DFT results

GFN1-xTB (tight binding) gives Ti2S (space group P63/mmc) a density of states within about 0.2 eV of the Fermi level of 2.974 states/eV per atom.
PET-OMat-S (machine-learned potential) predicts that trigonal K$_{2}$NaI$_{3}$ (space group P-3m1, No. 164) has a formation energy of -1.51 eV/atom.
DFT (LDA) gives thortveitite-type cadmium pyrovanadate a volume of 13.3 Å³/atom. In experiments on Cd2V2O7 (P-1), the volume is 12.79 Å³/atom (296 K, diffraction).
DFT-PBEsol predicts that monoclinic AgAu$_{2}$Ni (space group Cm, No. 8) has a density of 15.17 g/cm³, a mean distance to the nearest neighbour of 2.704 Å, a lattice constant a of 9.221 Å, a lattice constant b of 5.507 Å, a lattice constant c of 6.580 Å and a β of the conventional cell of 132.8 °.
PET-OMAD-S (machine-learned potential) gives cubic RhAsTe (space group P2$_{1}$3, No. 198) a longitudinal speed of sound in a polycrystal of 4.931 km/s, a transverse speed of sound in a polycrystal of 2.759 km/s and an elastic Debye temperature of 339.5 K.
CHGNet 0.3.0 (machine-learned potential) gives ZnRh2In (space group Fm-3m) a volume of 15.5 Å³/atom.
SevenNet-l3i5 (machine-learned potential) gives tetragonal K$_{2}$Cs$_{2}$OBr$_{2}$ (space group I4/mmm, No. 139) a volume of 37.3 Å³/atom.
DFT-PBEsol gives Cu3Hg2In3Te8 (space group P-4) (remark: without LO-TO splitting) a highest zone-center phonon frequency of 175 cm-1.
RPA@r²SCAN gives CaF2 (space group Fm-3m) (started as Immm) a formation energy of -4.19 eV/atom. Experiment gives it a formation enthalpy of -290.2 kcal/mol (291 K, precipitated).
DFT-PBEsol gives tetragonal InCrHf$_{2}$ (space group P4/mmm, No. 123) a formation energy of -0.08 eV/atom.
PET-OMat-S (machine-learned potential) predicts that hexagonal CdNaP (space group P-6m2, No. 187) has an elastic constant C44 of 1.93 GPa and a Poisson's ratio (Hill average) of 0.357.
DFT-r2SCAN gives tetragonal Sn$_{2}$Ca$_{2}$GeP (space group P4mm, No. 99) a density of states within about 0.2 eV of the Fermi level of 0.360 states/eV per atom, a Drude plasma energy (mean over directions) of 3.561 eV, a Drude plasma energy (in the basal plane) of 4.048 eV, a Drude plasma energy (along c) of 2.293 eV, a resistivity times mean free path, ρλ (mean over directions) of 25.35 10⁻¹⁶ Ω m² and a resistivity times mean free path, ρλ (in the basal plane) of 19.83 10⁻¹⁶ Ω m².